Computed values

At the DFT-PBEsol level, rhombohedral Tl5Cl9 in R-3c (under 6 GPa pressure) shows a calculated E_g^dir of 1.564 eV.

According to HSE03, a sheet of ordered W0.5Mo0.5O3 (-1.5% in-plane biaxial strain) has a calculated E_g^dir of 2.814 eV.

According to PBE+D3, rhombohedral As2SeTe2 in R-3m has a calculated E_g^dir of 0.239 eV.

According to PBE0@PBE, Ga2AlN3 in P3m1 has a calculated E_g^dir of 4.294 eV. As measured, Ga2AlN3 (alloy, P63mc) has a band gap of 4.09 eV (film, photoluminescence peak).

According to HSE06@PBE, tetragonal ordered Sr0.5Ca0.5Br2 in P4/nmm has a calculated E_g^dir of 4.640 eV.

At the HSE06@PBE level, monoclinic CdSnO3 in Cm (ε_biax = +2% in the (100) plane, all other strains zero) shows a calculated E_g^dir of 1.635 eV. In the lab, unstrained CdSnO3 (Pnma) shows a band gap of 3.0 eV (powder).

At the TPSS level, cristobalite-type BAsO4 (under biaxial strain of -1.5% in the (001) plane) shows a calculated E_g^dir of 4.949 eV.

According to DFT-PBE, tetragonal SrTiO3 in I4/mcm (+1.5% uniaxial strain along [001]) has a calculated E_g^dir of 2.013 eV. Experiment gives unstrained SrTiO3 (perovskite, I4/mcm) a band gap of 3.26 eV (single crystal, 3 K, optical absorption).

According to GW (G0W0 from PBE), orthorhombic ZrGeO4 in Cmmm has a calculated E_g^dir of 2.800 eV.

At the HSE06@PBE level, rhombohedral LaBi2AlO6 in R3 (under 7.5 GPa pressure) shows a calculated E_g^dir of 3.969 eV.

According to PBEsol+SOC, a sheet of SnYSbTe4 (cell parameters taken from SnBiSbTe4) has a calculated E_g^dir of 0.250 eV.

According to DFT-PBEsol, monoclinic SbAlN2 in Cm has a calculated E_g^dir of 1.335 eV.